Simulation summary

Within PET-OMat-S (machine-learned potential), Pb2CaWO6 (Fm-3m) is found to have a volume of 14.8 Å³ per atom.
Within GGA-PBEsol, wurtzite aluminum arsenide (-1.5% (0001) biaxial strain) is found to have a volume of 22.4 Å³ per atom. As measured, unstrained AlAs (F-43m) has a volume of 22.67 Å³/atom (diffraction).
Within GGA-PBE, ZrTi2NbO8 (P-1) is found to have a net moment of 0.06 μB per atom.
hexagonal MoWS2Se2 (P-6m2) was studied in GFN1-xTB (tight binding) (remark: doubtful: it relaxed to a cell whose proportions differ from the given one's by over 8%), where its hole mass (harmonic mean over directions) equals 1.087 m_e, its shear modulus (Hill average) equals 33.05 GPa, its Young's modulus (Hill average) equals 82.72 GPa, its elastic constant C11 equals 166.1 GPa and its elastic constant C12 equals 30.75 GPa.
Within PET-MAD-S 1.6 (machine-learned potential), rhombohedral CdSrF4 (R-3m) is found to have an energy of formation of -3.38 eV per atom.
SnSiO4 (F222) was studied in r²SCAN, where its theoretical band gap equals 3.09 eV.
NaAu3Se2 (P-3m1) was studied in GGA-PBE, where its mean electron mass equals 0.23 electron masses.
Within RPBE, antifluorite sodium sulphide is found to have a theoretical smallest direct gap of 2.512 eV.
hexagonal RuTa2N3 (P-6) was studied in PET-OMat-S (machine-learned potential), where its volume equals 11.5 Å³ per atom.
Within rev-vdW-DF2, dolomite-type BaB2TiO6 (R-3) is found to have a theoretical smallest direct gap of 2.640 eV.
monoclinic ZrHf3Se5Te3 (Pm) was studied in PBE+D3(BJ), where its volume equals 26.0 Å³ per atom.
Within GGA-PBEsol, monoclinic ordered WSe1.25Te0.75 (Cm) (ε_biax = +1.6% in the (100) plane, all other strains zero) is found to have a theoretical band gap of 0.63 eV.